Calculated properties

Q: What does SOGGA give for Cd3SSe2 (#156)?
A: The volume per atom is 26.8 Å3/atom.

Q: What does r²SCAN+SOC give for W4Si3Ge5 (#44) (at a pressure of 5 GPa)?
A: The volume per atom is 14.1 Å3/atom.

Q: What does r²SCAN give for Sc2S3 (#12) (-1.5% [010] uniaxial strain)?
A: The volume per atom is 21.2 Å3/atom.

Task: estimate the TM result for Ti2Ag (#139) (-0.5% [001] uniaxial strain).
Answer: volume per atom 16.9 Å3/atom

Q: What does HSE06+D3(BJ) give for HfSn2S6 (#148)?
A: The volume per atom is 21.9 Å3/atom.

Q: What does SCC-DFTB (tight binding) give for C (Fd-3m) (-2.4% uniaxial strain along [111])?
A: The volume per atom is 5.5 Å3/atom.
In the lab, unstrained C (Fd-3m) shows a volume of 5.67 Å³/atom (313 K, diffraction).

Task: estimate the LDA result for Pt5AlGa (P4/mmm).
Answer: volume per atom 15.1 Å3/atom

Task: estimate the SevenNet-0 (machine-learned potential) result for Sr3PbSe4 (P4/mmm).
Answer: volume per atom 31.0 Å3/atom

Q: What does r²SCAN give for Mg2PtCu (Fm-3m)?
A: The volume per atom is 15.3 Å3/atom.

Task: estimate the MACE-MPA-0 (machine-learned potential) result for Nb3CuN (Pm-3m).
Answer: volume per atom 14.9 Å3/atom

Q: What does PET-OMat-S (machine-learned potential) give for CaPdO3 (#148)?
A: The volume per atom is 12.9 Å3/atom.

Q: What does vdW-DF-C09 give for CaPb2Br6 (#12)?
A: The volume per atom is 31.6 Å3/atom.

Task: estimate the r²SCAN result for Cd4Hg2S3Se3 (#8).
Answer: volume per atom 27.3 Å3/atom

Task: estimate the MACE-MPA-0 (machine-learned potential) result for BaPtBiO6 (#149) (+0.5% [11-20] uniaxial strain).
Answer: volume per atom 17.3 Å3/atom

Q: What does PET-MAD-S 1.6 (machine-learned potential) give for HfTiSi4C6 (Cm)?
A: The volume per atom is 11.5 Å3/atom.

Task: estimate the vdW-DF-cx result for TaNbC (P31m).
Answer: volume per atom 13.8 Å3/atom

Task: estimate the SCAN result for Ca2GaSi (Amm2).
Answer: volume per atom 24.8 Å3/atom

Q: What does PBEsol give for K2ThSnSeS3 (#6)?
A: The volume per atom is 28.1 Å3/atom.

Q: What does r²SCAN give for CaZrBi2 (#166)?
A: The volume per atom is 30.0 Å3/atom.

Task: estimate the MACE-MPA-0 (machine-learned potential) result for AgCNS (#58) ((001) plane strained biaxially by +0.75%).
Answer: volume per atom 21.9 Å3/atom
Measurements on unstrained AgCNS (Pnnm) find a volume of 20.16 Å³/atom (diffraction).

Task: estimate the PET-MAD-S 1.6 (machine-learned potential) result for AgTlTe2 (#12).
Answer: volume per atom 28.4 Å3/atom
In experiments on AgTlTe2 (I-4m2), the volume is 29.23 Å³/atom (diffraction).

Task: estimate the MS1 result for Mo3HfCN3 (#99).
Answer: volume per atom 10.6 Å3/atom

Q: What does MACE-MPA-0 (machine-learned potential) give for ZnInAsSe (R3m)?
A: The volume per atom is 26.9 Å3/atom.

Task: estimate the r²SCAN+rVV10 result for Pb4SSe2Te (#160) (at a pressure of 4 GPa).
Answer: volume per atom 27.6 Å3/atom

Task: estimate the r²SCAN+rVV10 result for NaSnBr3 (#36) ((010) plane strained biaxially by +0.5%).
Answer: volume per atom 31.7 Å3/atom

Task: estimate the OFR2 result for MoN2 (#187) ((0001) plane strained biaxially by -2%).
Answer: volume per atom 9.2 Å3/atom

Q: What does r²SCAN give for LaAuSeTe (#166)?
A: The volume per atom is 30.5 Å3/atom.

Task: estimate the PET-OMAD-S (machine-learned potential) result for Mg3ZnSn2O8 (#166).
Answer: volume per atom 11.4 Å3/atom

Task: estimate the HISS result for MnGaSi (#129).
Answer: volume per atom 11.7 Å3/atom

Task: estimate the optB86b-vdW result for IrSF (P3m1).
Answer: volume per atom 15.5 Å3/atom

Task: estimate the r²SCAN result for Ga7P5Sb2 (R3m).
Answer: volume per atom 22.6 Å3/atom

Task: estimate the HSE06+D3(BJ) result for HfZrS2Te2 (#8).
Answer: volume per atom 25.2 Å3/atom